First-principles data

## orthorhombic NaO4Cl (Cmcm), (001) surface, 14.2 Å film
PBEsol results
ionization energy: 7.6 eV

## PbSbO$_{2}$Br (I4mm), (100)-oriented surface, thickness t = 5.9 Å
PBE results
ionization energy: 5.2 eV

## Ga$_{3}$Al$_{2}$As$_{3}$Sb$_{2}$ (I-4m2)
SevenNet-0 (machine-learned potential) results
shear modulus (Hill average): 20.18 GPa
Young's modulus (Hill average): 53.41 GPa
elastic constant C11: 80.02 GPa
elastic constant C12: 29.45 GPa
elastic constant C13: 40.27 GPa
elastic constant C33: 73.49 GPa

## In$_{2}$Ga$_{3}$AlSb$_{6}$ (Pm)
MS2 results
computed band gap: 0.3 eV

## ordered Cs$_{0.5}$K$_{0.5}$Br (R-3m), (11-20)-oriented surface, thickness t = 9.9 Å
PW91 results
remark: doubtful: it includes the strain energy of another functional's geometry
surface energy: 0.2 J/m2

## LaTe (lanthanum monotelluride) (I4/mmm)
WC results
volume: 33 Å³/atom
experiment: LaTe (Fm-3m): volume 33.11 Å³/atom (diffraction)

## Pt$_{2}$AgZn (Pmmm), point defect Pt$_\text{Zn}^{×}$, in-plane biaxial strain of +1%, (100)-oriented ({100} in the tetragonal setting), supercell size 32 atoms
PBEsol results
mean outward shift of the defect site's first shell of neighbours: 0.015 Å
largest shift of a host atom: 0.035 Å

## ferroelectric lithium tantalate, point defect V$_\text{Ta}^{×}$, supercell of 40 atoms
PBE results
net spin moment of the cell: 5 μB
largest spin moment on one atom: 0.847 μB

## Pt$_{4}$SSe$_{6}$Te (P3m1), point defect As$_\text{Se}$ (site 3 of 6), site fraction 1/24
PET-OMat-S (machine-learned potential) results
remark: doubtful: it includes the strain energy of another functional's geometry
substitution energy: 0.2 eV

## zinc-blende GaSb (F-43m), neutral Ga vacancy, 32-atom cell
PBE results
remark: doubtful: the moment doesn't fit the electron count, so bands are partly filled on this k-mesh
net spin moment of the cell: 0.892 μB
largest spin moment on one atom: 0.046 μB

## C40 TaSi2 (P6422), (0001) surface, 8.8 Å film
PBE results
work function: 4.2 eV
experiment: TaSi2 (P6422): work function 4.75 eV

## Sb2As2Se3Te3 (Cm), neutral Sb vacancy (site 1 of 2), 30-atom cell, from the pure elements
PBE+D3(BJ) results
formation energy: 1.9 eV

## W$_{2}$Re$_{2}$S$_{4}$Te$_{3}$Se (Pm)
PBE results
remark: doubtful: it includes the strain energy of another functional's geometry
energy of mixing from WReS2Se2 and WReS2Te2 in the Pm structure: 0.285 meV/atom

## ordered AlSe$_{0.5}$S$_{0.5}$ (R3m), two-dimensional crystal, 2L
HSE06+D3(BJ) results
computed band gap: 2.5 eV

## ordered Sn$_{0.5}$Ge$_{0.5}$ (P6$_{3}$mc)
LDA results
density of states within about 0.4 eV of the Fermi level: 0.084 states/eV per atom

## NaBiS$_{2}$ (sodium bismuth sulfide) (R-3m), (11-20)-oriented surface, thickness t = 6.1 Å
LDA results
electron affinity: 4.3 eV

## Ti$_{6}$CN$_{5}$ (P2/m)
PBEsol results
density of states within about 0.4 eV of the Fermi level: 0.373 states/eV per atom

## α-cadmium sulphate, point defect Li$_\text{Cd}$, site fraction 1/4
PBE+D3(BJ) results
remark: doubtful
net spin moment of the cell: 0.000 μB
largest spin moment on one atom: 0.000 μB

## PbSb2Te4 (R-3m), sheet, 2 layers
r2SCAN results
electron affinity: 4.2 eV

## CaHfO$_{2}$Te (I4mm), (100)-oriented surface, thickness t = 7.6 Å
PBE results
mean distance to the nearest neighbour: 2.240 Å
distance between the film's outermost nuclei: 7.398 Å
shortest distance between two atoms: 1.911 Å

## wurtzite indium(III) nitride, point defect O$_\text{i}^{×}$, supercell of 36 atoms
PBEsol results
largest shift of a host atom: 0.545 Å

## GeO$_{2}$ (germania) (P4$_{3}$2$_{1}$2)
r2SCAN results
computed smallest direct gap: 3.866 eV
experiment: GeO2 (rutile, P42/mnm): optical gap 5.35 eV (direct-allowed transition)

## ordered Sn$_{0.25}$Ge$_{0.75}$ (Pmn2$_{1}$), (100)-oriented surface, H-terminated 8.4 Å slab
PET-OMat-S (machine-learned potential) results
surface energy relative to the bulk and H2 molecules: 0.284 J/m²

## LiGaS$_{2}$ (lithium gallium sulfide) (Pmn2$_{1}$)
MACE-MPA-0+D3(BJ) (machine-learned potential) results
shear modulus (Hill average): 20.83 GPa
Young's modulus (Hill average): 55.14 GPa

## SnHf$_{2}$SiO$_{8}$ (P-1)
SevenNet-l3i5 (machine-learned potential) results
volume: 11 Å³/atom

## KLaHf$_{2}$O$_{6}$ (I-42m), point defect La$_\text{Hf}^{×}$, supercell of 40 atoms
PBEsol results
mean outward shift of the defect site's first shell of neighbours: 0.176 Å
largest shift of a host atom: 0.260 Å

## face-centered cubic copper, (001)-oriented surface, thickness t = 16.3 Å
PBE results
density of states within about 0.2 eV of the Fermi level: 0.313 states/eV per atom

## LaPt$_{2}$GeSi (P4/nmm), (100)-oriented surface, thickness t = 8.7 Å
PBE results
work function: 4.0 eV

## Zr$_{3}$Ta$_{2}$C$_{5}$ (C2/m), point defect V$_\text{Zr}^{×}$ (site 2 of 2), 30-atom supercell, elemental reference states
r2SCAN results
formation energy: 6.4 eV

## ordered Sn$_{0.5}$Ge$_{0.5}$Se (Pmc2$_{1}$), two-dimensional crystal, 2L
LDA results
mean electron effective mass: 0.42 m_e

## InLiRbCsCl6 (No. 160)
vdW-DF results
formation energy: -2.0 eV/atom

## ordered Cd$_{0.25}$Hg$_{0.75}$Te (P-43m)
HSE06 results
computed band gap: 0.2 eV